Calculated properties

At the hybrid DFT (HSE06) level, BaCaTi2O6 in P4mm, tetragonal shows a theoretical direct gap Eg,dir of 3.745 eV. According to revPBE, Zr3GeO8 in Immm, orthorhombic (uniaxial strain ε = -2% along [010]) has a theoretical direct gap Eg,dir of 2.076 eV. According to r2SCAN+rVV10, Sn2SeO3 in R-3m, rhombohedral has a theoretical direct gap Eg,dir of 2.121 eV. At the PBE+D3 level, In3P2As in Imm2, orthorhombic shows a theoretical direct gap Eg,dir of 0.302 eV. At the HSE06@PBE level, HfZrSi2O8 in Amm2, orthorhombic (1.5 GPa) shows a theoretical direct gap Eg,dir of 4.897 eV. At the PBE0@PBE level, InGa3P2As2 in Pmm2, orthorhombic shows a theoretical direct gap Eg,dir of 2.106 eV. In the lab, InS (orthorhombic, Pnnm) shows a smallest direct gap of 2.58 eV (single crystal, 10 K, optical absorption). According to HSE06@PBE, InS in P-6m2, hexagonal has a theoretical direct gap Eg,dir of 1.456 eV. At the hybrid DFT (HSE06) level, TaNbO5 in P2/m, monoclinic shows a theoretical direct gap Eg,dir of 3.456 eV. At the GLLB-SC level, Pb2SnTiO6 in P4mm, tetragonal (uniaxial strain ∥ [100]: -3%, transverse dimensions constant) shows a theoretical direct gap Eg,dir of 3.875 eV. At the HSE06@PBE level, Rb2HgF4 in I4/mmm shows a theoretical direct gap Eg,dir of 5.306 eV. At the HSEsol level, SrBiSbO6 in P312, trigonal (15 GPa) shows a theoretical direct gap Eg,dir of 3.701 eV. According to GFN1-xTB (tight binding), GeSi4C5 in Cm, monoclinic (uniaxial strain ε = +3% along [010]) has a theoretical direct gap Eg,dir of 2.482 eV. At the hybrid DFT (HSE06) level, AuLi2AsO4 in P-42m, tetragonal shows a theoretical direct gap Eg,dir of 1.887 eV. At the DFT-PBEsol level, BaSrTiSnO6 in F-43m (on the lattice of BaSrZrSnO6) shows a theoretical direct gap Eg,dir of 2.467 eV. As measured, CaSe (Fm-3m) has a smallest direct gap of 4.9 eV (NaCl structure, 2 K, at X). At the DFT (r2SCAN) level, NaCl-type CaSe shows a theoretical direct gap Eg,dir of 3.458 eV. At the B3LYP level, Al3NP2 in P3m1, trigonal (biaxially strained by +3% in the (0001) plane, cell otherwise fixed) shows a theoretical direct gap Eg,dir of 1.457 eV. According to mBJ, PbZrO3 in Pnma has a theoretical direct gap Eg,dir of 3.610 eV. When RbI (Fm-3m) is measured, the band gap is 6.1 eV (rocksalt). According to B3LYP, rock-salt RbI in Fm-3m, cubic has a theoretical direct gap Eg,dir of 5.269 eV. At the DFT-PBE level, LiNaO in I4/mmm shows a theoretical direct gap Eg,dir of 0.412 eV. At the r2SCAN+rVV10 level, Ga6Al2P7As in P3m1, trigonal shows a theoretical direct gap Eg,dir of 1.688 eV. According to PBE+D3(BJ), PbGePAs in R3m, rhombohedral (with the lattice vectors of PbSnPAs) (remark: doubtful: the gap is so narrow that the bands may be crossed or inverted) has a theoretical direct gap Eg,dir of 0.223 eV. At the DFT-PBEsol level, SnSiSe4 in C2, monoclinic (ε_biax = +0.5% in the (001) plane) shows a theoretical direct gap Eg,dir of 0.937 eV. According to DFT (r2SCAN), MnGeO3 ilmenite (uniaxial strain ε = -3.6% along [0001]) (remark: doubtful) has a theoretical direct gap Eg,dir of 1.945 eV. At the MS2 level, Cd2SSe in P3m1, trigonal shows a theoretical direct gap Eg,dir of 1.037 eV. In experiments on unstrained AgAlSe2 (I-42d), the band gap is 2.55 eV. According to PBE+D3(BJ), chalcopyrite AgAlSe2 (ε_biax = -1.5% in the (100) plane) has a theoretical direct gap Eg,dir of 1.127 eV. At the DFT-PBE level, MgHgSe2 in R3m, rhombohedral (4.5 GPa) shows a theoretical direct gap Eg,dir of 0.449 eV. According to GW (G₀W₀@PBE), B1 MgS has a theoretical direct gap Eg,dir of 5.274 eV. At the HSE06@PBE level, Y3TlZnP4 in P-43m, cubic (biaxially strained by +1.6% in the (001) plane, cell otherwise fixed) shows a theoretical direct gap Eg,dir of 2.268 eV. When unstrained LiNbO3 (R3c) is measured, the smallest direct gap is 3.8 eV (single crystal, optical absorption). According to DFT-PBE, paraelectric LiNbO3 (ε_biax = +1.5% in the (11-20) plane) has a theoretical direct gap Eg,dir of 2.566 eV. Experiment gives Cd0.5Zn0.5S0.5Se0.5 (wurtzite, P63mc) a band gap of 2.43 eV (film, 300 K, optical transmission). According to vdW-DF-cx, CdZnSSe in P3m1 has a theoretical direct gap Eg,dir of 0.775 eV. In the lab, SnO2 (P42/mnm) shows a band gap of 3.6 eV (n-type). According to HSEsol, rutile SnO2 in P42/mnm has a theoretical direct gap Eg,dir of 2.632 eV. In the lab, Cd2ZnSe3 (alloy, P63mc) shows a band gap of 1.99 eV (295 K, photoluminescence). According to GW (G₀W₀@LDA), Cd2ZnSe3 in P3m1, trigonal has a theoretical direct gap Eg,dir of 1.154 eV.